Simulation summary

[rMS-RPBEl] ordered Mg0.5Zn0.5Te (P-4m2), 4 + 4 superlattice: cell volume per atom = 32 Å3/atom
[PET-MAD-S 1.6 (machine-learned potential)] GeNbSi2C3Sn (Cm): cell volume per atom = 15 Å3/atom
[AM05] LaPdSi (P-6m2): cell volume per atom = 22 Å3/atom
[PET-OMAD-S (machine-learned potential)] Na2LaTlI6 (R3), at 2 GPa: cell volume per atom = 37 Å3/atom
[DFT (r2SCAN)] GaPSSe3 (P1): cell volume per atom = 26 Å3/atom
[DFT (r2SCAN)] YRu2In2C (P4/mmm): cell volume per atom = 18 Å3/atom
[DFT-PBEsol] InTe (Fm-3m): cell volume per atom = 29 Å3/atom; vs expt.: volume 29.22 Å³/atom (diffraction)
[DFT-PBEsol] YSc2GaN4 (Cmmm), -0.8% biaxial strain in the (001) plane: cell volume per atom = 11 Å3/atom
[PET-OMat-S (machine-learned potential)] CoNbO3 (R-3) (remark: not the ground state): cell volume per atom = 12 Å3/atom
[hybrid DFT (HSE06)] Cu2InGaSe4 (I-42m): cell volume per atom = 23 Å3/atom
[DFT (r2SCAN)] Ba3La (P4/mmm): cell volume per atom = 56 Å3/atom
[PBEsol+U] Li2ZnGeTe4 (I-42m): cell volume per atom = 29 Å3/atom